1. La₂Co₂Si (space group R3̄m, #166), Al substituting for Co (Al_Co), 1 out of 14: r²SCAN lattice constant a 3.946 Å, lattice constant c 26.06 Å, mean distance from the doped site to its 10 nearest neighbours 2.743 Å, change in volume per atom 0.632 %
2. Ca₄ZnAl (space group P4/mmm, #123), neutral Al-on-Ca antisite defect (Al_Ca) (4-fold site), 24 atoms per supercell, pure elements as reference: r²SCAN formation energy -0.02 eV
3. EuZn₂Sn₂(100) surface (space group P4/nmm, #129), film thickness 4.5 Å: MACE-MPA-0 (machine-learned potential) surface energy 0.61 J/m2
4. Y₂OIBr (space group C2/m, #12): HSE06+D3(BJ) calculated band gap 0.48 eV
5. AgAuSnTiTe₄ (space group C2, #5): r²SCAN volume 33.1 Å³/atom
6. SnGe2 (space group Imma), (110) surface, 9.9 Å film, hydrogen-capped: PBEsol surface energy relative to the bulk and H2 molecules 0.376 J/m²
7. WIr₂In(110) surface (space group P4/mmm, #123), film thickness 16.1 Å: HSE06 calculated band gap 0.00 eV
8. Cs₂SbSnH (space group P1̄, #2), neutral missing Cs atom (v_Cs) (15-fold site), 30-atom supercell: HSE06 calculated widest gap near the Fermi level 0.783 eV, calculated gap between filled and empty levels 0.000 eV
9. UCu₂P₂ (space group P3̄m1, #164): PBEsol+SOC (remark: doubtful: the run may have ended in a false, metastable or unconverged electronic or spin state) density of states within about 0.2 eV of the Fermi level 2.217 states/eV per atom, largest spin moment on one atom 0.003 μB; vs measured: ordered moment = 2 μB (for U)
10. BiRhO₃ (space group Pnma, #62): mBEEF calculated smallest direct gap 1.092 eV
11. ZrO2 (space group P42/nmc), Ba substituting for Zr, 1 in 16: HSE06 calculated widest gap near the Fermi level 5.449 eV, calculated gap between filled and empty levels 5.449 eV; vs measured: undoped ZrO2 (tetragonal, P42/nmc): band gap = 5.8 eV
12. LaRhNiP₂(100) surface (space group P4/nmm, #129), film thickness 12.2 Å: PBEsol density of states within about 0.2 eV of the Fermi level 0.401 states/eV per atom